## (210)-oriented cubic BeNi₂Li surface in #225, no spin
DFT (PBEsol) results
surface energy: 1.9 J/m²

## rhombohedral perovskite AlLaO₃, temperature: 300
Boltzmann equation in r²SCAN results
mean lattice thermal conductivity at 300 K by the Boltzmann equation in r2SCAN: 10.00 W/(m K)
lattice thermal conductivity in r2SCAN at 300 K in the worst direction: 9.40 W/(m K)
ratio of the best direction's lattice thermal conductivity to the worst's at 300 K by the Boltzmann equation in r2SCAN: 1.20
mean width of the phonons, as a share of their frequency, at 300 K by the Boltzmann equation in r2SCAN: 2.10 %
share of the lattice thermal conductivity that is tunnelling between modes at 300 K by the Boltzmann equation in r2SCAN: 7.00 %
measured: thermal conductivity = 11.5 W/(m K) (295 K, dc heated bar)

## triclinic Ti₃Mg₂O₈ in #2, no spin
PBE0 results
volume: 11 Å³ per atom

## Cs3Nb2SbO6F6 in P2/c
a symmetry test for piezoelectricity results
largest coupling of a longitudinal thickness vibration: 0.0 %
largest longitudinal piezoelectric strain coefficient: 0.0 pC/N
size of the longitudinal piezoelectric coefficient d along c: 0.0 pC/N
largest longitudinal piezoelectric stress coefficient: 0.00 C/m²
largest transverse coefficient e31,f of a clamped film: 0.00 C/m²
largest longitudinal piezoelectric voltage coefficient: 0.0 mV m/N

## (001)-oriented tetragonal AlLaSrO₄ surface in #107
r2SCAN meta-GGA results
remark: may be polar
surface energy: 1.1 J/m²

## Ba2Te7O16 in P2
HSE06 hybrid DFT results
energy of formation: -1.2 eV per atom

## NaBeB4 in Cmcm
rev-vdW-DF2 results
net moment: 0.0 μB per atom

## SnSiF6 in R-3m
r²SCAN+rVV10 results
volume: 12 Å³ per atom

## Sr10(AsO4)6(O2) in P-3
HSE06 hybrid DFT results
theoretical least direct gap: 4.28 eV

## rhombohedral Zn₁₇La₂ in #166
r2SCAN meta-GGA results
ratio of the second-greatest to the greatest of the three principal plasma energies: 0.96
share of sunlight that a flat surface absorbs: 33 %
transmittance of daylight through a film 10 nm thick: 11 %
plasmonic quality −ε1/ε2 at 633 nm: 0.10
reflectance at 633 nm: 65 %
contrast of the reflectance between polarisations at 633 nm: 1 points

## (130)-oriented orthorhombic ZnPrRbS₃ surface in #63
r²SCAN+rVV10 results
surface energy: 0.5 J/m²

## (210)-oriented CsCl-type InTe surface
r²SCAN+rVV10 results
remark: perhaps lowered by a distortion
surface energy: 0.1 J/m²

## trigonal Al₃LiGeSb₂ in #156
DD-RSH-CAM with spin-orbit coupling results
theoretical excess of the least direct gap over the band gap by DD-RSH-CAM: 0.68 eV

## orthorhombic ordered CaSn₀.₅Ge₀.₅Te₂ in #74
r²SCAN+rVV10 results
shear modulus: 28 GPa
Young's modulus: 70 GPa

## tetragonal Ni₂ThSi₂ in #139, spin-orbit: if heavy
the Boltzmann equation for a metal (r²SCAN, scaled by Ziman's formula, with PBEsol's spin-orbit correction) results
phonon-limited resistivity at 77 K by Ziman's formula in r2SCAN, with any correction for spin-orbit coupling: 2.92 μΩ cm

## (201)-oriented tetragonal CuBiOSe surface in #129
r²SCAN+rVV10 results
surface energy: 0.7 J/m²

## triclinic SnTiF₆ in #1
r2SCAN meta-GGA results
remark: without LO-TO splitting
top optical phonon: 649 cm⁻¹

## FeCoPd2 in P4/mmm
r2SCAN meta-GGA results
energy of formation: 0.0 eV per atom

## rhombohedral MgSiB₂O₆ in #148, temperature: 300
Boltzmann equation in PET-MAD, on a structure that the potential relaxed and DFT didn't results
mean lattice thermal conductivity at 300 K by the Boltzmann equation in a learned potential: 22.37 W/(m K)
lattice thermal conductivity in its best direction at 300 K by the Boltzmann equation in a learned potential: 26.01 W/(m K)
lattice thermal conductivity in its worst direction at 300 K by the Boltzmann equation in a learned potential: 15.11 W/(m K)
ratio of the best direction's lattice thermal conductivity to the worst's at 300 K by the Boltzmann equation in a learned potential: 1.72
mean lattice thermal conductivity with one isotope of each element at 300 K by the Boltzmann equation in a learned potential: 22.97 W/(m K)
mean width of the phonons, as a share of their frequency, at 300 K by the Boltzmann equation in a learned potential: 0.76 %

## (112̄0)-oriented wurtzite SiC surface
r2SCAN meta-GGA results
surface energy: 2.9 J/m²
measured: SiC (hexagonal, P63mc): mean surface energy = 3 J/m²

## tetragonal TiKO₂ in #122
r²SCAN+U results
bulk modulus: 56 GPa

## tetragonal SnZrO₄ in #109
r2SCAN meta-GGA results
bulk modulus: 209 GPa

## Li3Co4Si8 in Pm-3m, spin-orbit: if heavy
r2SCAN meta-GGA results
phonon-limited resistivity at 300 K along the best direction in r2SCAN, with any correction for spin-orbit coupling: 9.62 μΩ cm
ratio of the highest to the lowest resistivity by direction in r2SCAN, with any correction for spin-orbit coupling: 1.00
phonon-limited resistivity at 77 K by Ziman's formula in r2SCAN, with any correction for spin-orbit coupling: 0.85 μΩ cm
rise of the phonon-limited resistivity with temperature at 300 K in r2SCAN, with any correction for spin-orbit coupling: 0.416 % per K
Drude lifetime of the electrons at 300 K in r2SCAN, with any correction for spin-orbit coupling: 29.4 fs
plasma energy in r2SCAN, with any correction for spin-orbit coupling: 4.16 eV

## tetragonal YB₂C₂ in #140
r2SCAN meta-GGA results
volume: 10 Å³ per atom